{"formula": "tetragonal Sr₂Mn₂OTe₂F₂", "sg": "I4/mmm", "case": "under uniaxial strain of -1% in the [110] direction", "xc": "sX-LDA", "net magnetic moment μ [μB per atom]": 0.00}
{"formula": "tetragonal Cr₂IrAu₅", "sg": "I4/mmm", "xc": "DFT-LDA", "net magnetic moment μ [μB per atom]": 0.99}
{"formula": "L10 MnNi", "sg": "P4/mmm", "xc": "r2SCAN meta-GGA", "net magnetic moment μ [μB per atom]": 0.00}
{"formula": "tetragonal TiNi₂Si₂", "sg": "P4/mbm", "xc": "DFT-LDA", "net magnetic moment μ [μB per atom]": 0.00}
{"formula": "triclinic MnNbVO₆", "sg": "P1", "case": "fixed CuNbVO₆ cell", "xc": "DFT (PBEsol)", "net magnetic moment μ [μB per atom]": 0.56}
{"formula": "cubic TaCo₂Al", "sg": "Fm3̄m", "case": "(001)-plane biaxial strain: -2.25%, cell clamped out of plane", "experiment": "unstrained TaCo2Al (Fm-3m): saturation moment per atom = 0.375 μB", "xc": "r2SCAN meta-GGA", "net magnetic moment μ [μB per atom]": 0.50}
{"formula": "D03 Fe₃Ga", "sg": "Fm3̄m", "case": "under 4 GPa pressure", "xc": "rMS-RPBEl", "net magnetic moment μ [μB per atom]": 1.69}
{"formula": "cubic Cs₂KMoF₆", "sg": "Fm3̄m", "xc": "r2SCAN meta-GGA", "net magnetic moment μ [μB per atom]": 0.30}
{"formula": "trigonal CoAuCu", "sg": "P3m1", "case": "biaxial ε∥ = +3%, (112̄0) plane", "xc": "DFT-LDA", "net magnetic moment μ [μB per atom]": 0.55}
{"formula": "trigonal ScTi", "sg": "P3̄m1", "case": "2:2 superlattice", "xc": "HSE06 hybrid DFT", "remark": "doubtful", "net magnetic moment μ [μB per atom]": 0.34}
{"formula": "monoclinic FePtNi₁₀", "sg": "C2/m", "case": "-2.4% [010] uniaxial strain, lateral dimensions fixed", "xc": "DFT (PBEsol)", "net magnetic moment μ [μB per atom]": 0.77}
{"formula": "SmGaSe2", "sg": "Pm", "xc": "DFT (PBEsol)", "net magnetic moment μ [μB per atom]": 1.34}
{"formula": "B2 CoSi", "xc": "r2SCAN+SOC", "net magnetic moment μ [μB per atom]": 0.46}
{"formula": "MgRuO4F", "sg": "C2/m", "xc": "HSE06 hybrid DFT", "net magnetic moment μ [μB per atom]": 0.14}
{"formula": "tetragonal MgMn₄Se₂Te₃", "sg": "I4̄m2", "xc": "HSE06 hybrid DFT", "net magnetic moment μ [μB per atom]": 2.00}
{"formula": "orthorhombic Ti₃Zn₂Cd", "sg": "Cmmm", "case": "fixed Ti₃Zn₂Ga cell", "xc": "DFT-LDA", "net magnetic moment μ [μB per atom]": 0.00}